Benchmark for wurtzite CdS

### Cohesive energy
| source | value | notes |
|---|---|---|
| RPA, on the r2SCAN+rVV10 structure | 2.66 eV/atom | calculated |
| AFQMC, on the r2SCAN+rVV10 structure | 2.87 eV/atom | calculated |
| r2SCAN | 2.82 eV/atom | calculated |
| diffusion Monte Carlo, on the r2SCAN+rVV10 structure | 2.74 eV/atom | calculated |
| PBE | 2.56 eV/atom | calculated |
| AFQMC | 2.879 eV/atom | calculated |
| r2SCAN+rVV10 | 2.99 eV/atom | calculated |
| measured | 2.84 eV per atom | heats of formation |
| measured | 131.6 kcal/mol, or 2.853 eV per atom | - |
| measured | 128 kcal/mol, or 2.78 eV per atom | - |
| measured | 132 kcal/mol, or 2.86 eV per atom | - |

### Band gap
| source | value | notes |
|---|---|---|
| PBEsol+D3(BJ)+SOC | 0.99 eV | calculated |
| GW (G0W0@PBE) | 2.04 eV | calculated |
| PBE | 1.11 eV | calculated |
| PBEsol with ACBN0's U's, on the r2SCAN+rVV10 structure | 2.56 eV | calculated |
| HSE06 | 2.19 eV | calculated |
| GW (G0W0@r2SCAN) | 2.43 eV | calculated |
| GW (G0W0@PBEsol) | 1.98 eV | calculated |
| LDA+U | 1.03 eV | calculated |
| GW (G0W0@LDA) | 1.99 eV | calculated |
| PBE0 | 2.83 eV | calculated |
| PBEsol+SOC | 0.99 eV | calculated |
| r2SCAN | 1.62 eV | calculated |
| OFR2 | 1.26 eV | calculated |
| mBJ | 2.69 eV | calculated |
| measured | 2.5 eV | - |

### Thermal expansion at 300 K
| source | value | notes |
|---|---|---|
| PET-OMAD-S (machine-learned potential) | 3.767 10⁻⁶/K | calculated |
| r2SCAN+rVV10 | 2.9 10⁻⁶/K | calculated |
| PBEsol | 3.568 10⁻⁶/K | calculated |
| measured | 4 10⁻⁶/K | hexagonal, 300 K |
| measured | 4.2 10⁻⁶/K | 300 to 343 K |

### Pressure slope of the gap
| source | value | notes |
|---|---|---|
| r2SCAN+rVV10 | 38 meV/GPa | calculated |
| measured | 45 meV/GPa | - |

### Lattice thermal conductivity at 300 K
| source | value | notes |
|---|---|---|
| Boltzmann equation in r2SCAN+rVV10 | 10.7 W/(m K) | calculated |
| PET-MAD-S 1.6 (machine-learned potential) | 12.54 W/(m K) | calculated |
| PBEsol | 14.11 W/(m K) | calculated |
| r2SCAN+rVV10 | 11 W/(m K) | calculated |
| PET-OMAD-S (machine-learned potential) | 14.71 W/(m K) | calculated |
| Boltzmann equation in PBEsol | 12.61 W/(m K) | calculated |
| PET-OMAD-S+D3(BJ) (machine-learned potential) | 11.79 W/(m K) | calculated |
| PET-OMat-S (machine-learned potential) | 14.89 W/(m K) | calculated |
| PET-OMat-S+D3(BJ) (machine-learned potential) | 12.82 W/(m K) | calculated |
| Boltzmann equation in the hybrid HSE06, by the Boltzmann equation in HSE06 | 16.7 W/(m K) | calculated |
| r2SCAN | 14.74 W/(m K) | calculated |
| Boltzmann equation in r2SCAN | 13.2 W/(m K) | calculated |
| PET-MAD-S 1.6+D3(BJ) (machine-learned potential) | 11.24 W/(m K) | calculated |
| measured | 20 W/(m K) | thermal conductivity, 300 K, approximate |
| measured | 15.9 W/(m K) | thermal conductivity, hexagonal, single crystal, 298 K |
| measured | 0.16 W/(cm K), or 16 W/(m K) | thermal conductivity, 283 K |

### Grüneisen parameter at 300 K
| source | value | notes |
|---|---|---|
| PBEsol | 0.424 | calculated |
| PET-OMAD-S (machine-learned potential) | 0.437 | calculated |
| r2SCAN+rVV10 | 0.35 | calculated |
| measured | -0.8 | wurtzite, low-temperature limit, from thermal expansion |
| measured | 0.61 | 298 K |
| measured | 0.49 | 298 K |